First-principles data

formula; space group; system; theory; remark; electron effective mass [m_0]; observed
CdScAlTe4; I-4; -; DFT (LDA); -; 0.45; -
Pb3ZrTi2O9; Cm; -; WC; doubtful; 0.81; -
ScInGa2O6; Cm; +3% biaxial strain in the (001) plane, other dimensions held; DFT-PBE; -; 0.29; -
Ba2AlTaO6; P4/mmm; -; DFT-PBE; doubtful; 0.43; -
SnGeN2; P21/c; -; DFT-PBE; doubtful; 0.56; -
RbK5Cl6; C2/m; -; DFT-PBEsol; -; 0.43; -
AlB3N4; P3m1; +1% biaxial strain in the (11-20) plane; r2SCAN+D4; -; 0.75; -
CsAuSe; Cmcm; +2.25% biaxial strain in the (001) plane; DFT-PBE; -; 0.52; -
Zr3Ge3N8; R3; +1% biaxial strain in the (0001) plane; GLLB-SC; -; 0.79; -
HgZnS2; P63mc; +1.5% uniaxial strain along [1-100]; DFT-PBE; -; 0.06; -
CdZn4O5; I-4m2; -; DFT-r2SCAN; -; 0.14; -
MgY2Te4; P-6m2; +2% biaxial strain in the (0001) plane, other dimensions held; revPBE; -; 1.11; -
Si; C2/m; -; DFT-PBE; doubtful: the gap is so narrow that the bands may be inverted; 0.30; Si (Fd-3m): electron mass 0.191 mₑ (the transverse mass)
MgCdZn2O4; P3m1; P3m1 order with 30% unlike pairs; DFT-PBEsol; doubtful: the gap is so narrow that the bands may be inverted; 0.14; -
In2SeS; -; sheet, +0.5% biaxial strain in its plane; DFT-r2SCAN; -; 0.23; -
Pb2SnHf3O9; P4/mmm; -; DFT-PBE; doubtful; 0.27; -